Simulation summary

* 3R-copper aluminum oxide, at 4 GPa: GGA-PBEsol single-crystal elastic constant C33 624.1 GPa, single-crystal elastic constant C44 35.89 GPa, ν_VRH 0.315, longitudinal wave speed c_L in a polycrystal 7.700 km s⁻¹, shear sound speed (polycrystalline) 3.998 km s⁻¹, Debye temperature from elastic constants 624.5 K
* TaNbC2 (P4/mmm): DFT-LDA (remark: without LO-TO splitting) highest-frequency Γ mode without LO–TO splitting 619 cm⁻¹
* InGaN2 (P3m1): GGA-PBEsol single-crystal elastic constant C33 309.5 GPa, single-crystal elastic constant C44 59.86 GPa, ν_VRH 0.301, empirically predicted hardness H_V 10.77 GPa, longitudinal wave speed c_L in a polycrystal 6.161 km s⁻¹, shear sound speed (polycrystalline) 3.285 km s⁻¹
* Rh2P (dirhodium phosphide) (Fm-3m): r2SCAN meta-GGA average volume per atom 14.1 Å^3/atom; vs expt.: volume 13.90 Å³/atom (diffraction)